{"compound": "rhombohedral Ca2Ag3Ga", "space_group": "R-3m, No. 166", "method": "DFT (r2SCAN)", "atomic volume [A^3/atom]": 21.4}
{"compound": "tetragonal VCoGe2", "space_group": "P4/nmm, No. 129", "method": "DFT (r2SCAN)", "atomic volume [A^3/atom]": 13.4}
{"compound": "tetragonal Hf4ZnSn", "space_group": "P4/mmm, No. 123", "system": "1/1 superlattice", "method": "DFT (r2SCAN)", "atomic volume [A^3/atom]": 20.9}
{"compound": "tetragonal BaHI", "space_group": "P4/nmm, No. 129", "experimental value": "volume 30.56 Å³/atom (diffraction)", "method": "DFT (LDA)", "atomic volume [A^3/atom]": 26.8}
{"compound": "trigonal TiMoCN", "space_group": "P-3m1, No. 164", "method": "DFT (PBEsol)", "atomic volume [A^3/atom]": 10.0}
{"compound": "orthorhombic HfZr2N", "space_group": "Cmc21, No. 36", "method": "DFT (PBEsol)", "atomic volume [A^3/atom]": 17.3}
{"compound": "tetragonal LaRhBN", "space_group": "P4/nmm, No. 129", "method": "vdW-DF-cx", "atomic volume [A^3/atom]": 13.9}
{"compound": "Ba2Au2In", "space_group": "Immm", "method": "DFT (PBEsol)", "atomic volume [A^3/atom]": 29.3}
{"compound": "Fe3Pd2Pt2Ni", "space_group": "I4mm", "system": "1 + 1 superlattice", "method": "EAM (force field)", "atomic volume [A^3/atom]": 13.0}
{"compound": "In2Al2N3P", "space_group": "R3m", "method": "DFT (r2SCAN)", "atomic volume [A^3/atom]": 14.9}
{"compound": "AlYAg2", "space_group": "Fm-3m", "method": "DFT (r2SCAN)", "atomic volume [A^3/atom]": 19.6}
{"compound": "monoclinic TiIrRh", "space_group": "P2/m, No. 10", "system": "1/1 superlattice", "method": "DFT (PBEsol)", "atomic volume [A^3/atom]": 14.2}
{"compound": "cubic Mn2CoSn", "space_group": "F-43m, No. 216", "method": "DFT (PBEsol)", "remark": "doubtful", "atomic volume [A^3/atom]": 13.0}
{"compound": "orthorhombic ordered Ta2.5Nb2.5Mn", "space_group": "Pmmm, No. 47", "system": "1/1 superlattice", "method": "SevenNet-l3i5 (machine-learned potential)", "atomic volume [A^3/atom]": 17.2}
{"compound": "orthorhombic OsN2", "space_group": "Pnnm, No. 58", "method": "DFT (r2SCAN)", "atomic volume [A^3/atom]": 9.1}
{"compound": "orthorhombic ordered TiPdSi0.5Ge0.5", "space_group": "Pmn21, No. 31", "method": "DFT (PBEsol)", "atomic volume [A^3/atom]": 14.8}